Calculations on rock-salt SnTe with DFT-PBEsol yield an average volume per atom of 31.0 Å³/atom. As measured, it has a volume of 31.11 Å³/atom (diffraction).
With PET-OMat-S (machine-learned potential), we obtain for WZrRuN<sub>3</sub> in P-6 an average volume per atom of 11.6 Å³/atom.